Crystal, Space group, Case, Functional, Remark, Refractive index, Birefringence, measured
PrAlO3, R-3c, on the r2SCAN+rVV10 structure, r²SCAN, "of the electrons alone, at long wavelengths", 2.07, 0.0203, -
orthorhombic GdScO3, -, on the r2SCAN+D4 structure, HSE, "on the structure from r²SCAN+D4, of the electrons alone, at long wavelengths", 2.05, 0.0491, "GdScO3 (Pnma): refractive index = 2.17 (film, ellipsometry at 400 nm)"
magnesite (MgCO3), R-3c, -, r²SCAN0, "of the electrons alone, at long wavelengths", 1.60, 0.161, "refractive index = 1.65 (magnesite, at 589 nm, mean of the principal indices), size of the birefringence = 0.191 (magnesite, at 589 nm, uniaxial negative)"
perovskite NdScO3, -, -, DFT-LDA, "of the electrons alone, at long wavelengths", 2.23, 0.0600, "NdScO3 (Pnma): refractive index = 2.15 (film, ellipsometry at 400 nm)"
TlCl, Pm-3m, -, revPBE, "of the electrons alone, at long wavelengths", 2.14, 0.000, refractive index = 2.19 (at 10000 nm)
spinel CdCr2Se4, Fd-3m, -, HSE, "of the electrons alone, at long wavelengths", 2.96, 0.000, "refractive index = 3.02 (spinel, 298 K)"
CsCl-type TlBr, Pm-3m, on the r2SCAN+rVV10 structure, "r²SCAN+rVV10 with independent particles and G0W0's gap, at 589 nm", -, 2.39, 0.000, "refractive index = 2.339 (cubic, at 10000 nm)"
zinc-blende AgI, -, -, BLYP, "of the electrons alone, at long wavelengths", 2.21, 0.000, "refractive index = 2.2 (miersite, at 589 nm); AgI (iodyrite, P63mc): size of the birefringence = 0.01 (single crystal, at 589 nm)"
B3 BeTe, -, -, PBE+D3, "of the electrons alone, at long wavelengths", 2.74, 0.000, refractive index = 2.65 (at 589 nm)
jamesonite Pb4FeSb6S14, -, on the r2SCAN structure, PBEsol+U, "on the structure from r²SCAN, of the electrons alone, at long wavelengths", 3.45, 0.452, -
tetragonal scheelite BiVO4, -, -, PBE0, "of the electrons alone, at long wavelengths", 2.42, 0.168, "BiVO4 (phase not stated): refractive index = 2.45 (single crystal, at 670 nm, mean refractive index)"
BaSO4, Pnma, -, GGA-PBE, "of the electrons alone, at long wavelengths", 1.68, 0.0147, "refractive index = 1.65 (powder, average over directions), size of the birefringence = 0.012 (barite, at 589 nm, approximate value)"